DFT results

LiHg (#187) | PBE | V/N 21 Å3/atom [experiment: LiHg (Pm-3m): volume = 17.76 Å³/atom (diffraction)]
cubic GaAs, biaxial ε∥ = -1%, (001) plane | r2SCAN | calculated energy band gap 1.0 eV [experiment: unstrained GaAs (F-43m): band gap = 1.42 eV (298 K, direct)]
WSe2, sheet | PW91 | IP 5.2 eV
ordered AlTe0.5Se0.5, two-dimensional (2D) nanosheet | HSE06@PBE (remark: doubtful) | IP 5.9 eV
ScAlN2 (Pmn21), Pm order with 50% unlike pairs | SevenNet-l3i5 (machine-learned potential) | V/N 12 Å3/atom
Cd2ZnS2Se (#44), uniaxially strained by +3% along [100], zero transverse strain | PBEsol | effective mass of electrons 0.10 m0
YGaN2 (P3m1) | PBEsol | heat of formation -0.9 eV per atom
trigonal Te (P3121) | PBE | G_VRH 14.75 GPa | aggregate Young's modulus Y (VRH) 35.83 GPa | elastic constant C11 29.01 GPa | elastic constant C12 6.91 GPa | elastic constant C13 20.01 GPa [experiment: shear modulus = 16.7 GPa (polycrystal, 298 K), Young's modulus = 41.3 GPa, C11 = 32.7 GPa (trigonal, single crystal), C12 = 8.6 GPa (trigonal, single crystal), C13 = 24.5 GPa (single crystal)]
Fe2PtPd (#123) | PBE | magnetization M 1.7 μB per atom
Zr3Ag3Cd2 (Pmm2) | PBEsol | density of states N(E) averaged over approximately EF ± 0.2 eV 0.655 states/eV per atom
alpha-Si3N4, (0001) in-plane biaxial strain of -2.25%, no out-of-plane cell relaxation | GFN1-xTB (tight binding) | effective mass of electrons 0.96 m0 [experiment: Si3N4 (amorphous): electron mass = 0.5 m_e (film, approximate value)]
ordered In1.5Al0.5O3 (#146), biaxial ε∥ = -3.6%, (0001) plane | MACE-MPA-0 (machine-learned potential) | lowest zone-centre optic mode frequency (negative when imaginary) 132.4 cm⁻¹
Y2Mn2N3Cl3 (#187) | LDA | magnetization M 0.7 μB per atom
wurtzite AlAs (#186), +1.5% [1-100] uniaxial strain | HSE06 | calculated energy band gap 2.3 eV [experiment: unstrained AlAs (phase not stated): band gap = 2.23 eV (4 K, indirect)]
ScInAl2O6 (#146), biaxial ε∥ = +1%, (11-20) plane | PBE | calculated energy band gap 3.5 eV
CeFeCoGe2 (I-4m2), +2% biaxial strain in the (001) plane | PBEsol (remark: doubtful) | density of states N(E) averaged over approximately EF ± 0.2 eV 1.222 states/eV per atom
CaTaO3 (#221), -1.5% [110] uniaxial strain | PBEsol | theoretical density 7.067 g cm⁻³ | nearest-neighbor distance averaged over all atoms 2.149 Å | shortest Ca–neighbor distance in the first coordination shell 2.777 Å | longest Ca–neighbour distance in the first coordination sphere 2.854 Å | mean transverse normal strain 0.646 %
AlSb (F-43m), -1.5% biaxial strain in the (001) plane | PBE | effective mass of electrons 0.31 m0 [experiment: unstrained AlSb (F-43m): electron mass = 0.3 m_e (approximate)]
ordered Cd0.5Zn0.5O (#115), +0.75% [100] uniaxial strain | PET-MAD-S 1.6 (machine-learned potential) (remark: without LO-TO splitting) | highest phonon wavenumber at q = 0 (without LO–TO splitting) 499 cm⁻¹
ordered Mg0.25Zn0.75O (#156) | PET-OMat-S (machine-learned potential) | V/N 12 Å3/atom
CdHgTe2 (P3m1), -2% uniaxial strain along [11-20] | PBEsol | V/N 34 Å3/atom
Sr2ZrRuO6 (#123), initial space group P4/mmm | MACE-MPA-0 (machine-learned potential) | heat of formation -2.6 eV per atom
B2 AlRu (#221) | LDA | V/N 13 Å3/atom [experiment: volume = 13.39 Å³/atom (diffraction)]
Na3GaO3 (#12) | MACE-MPA-0+D3(BJ) (machine-learned potential) | V/N 14 Å3/atom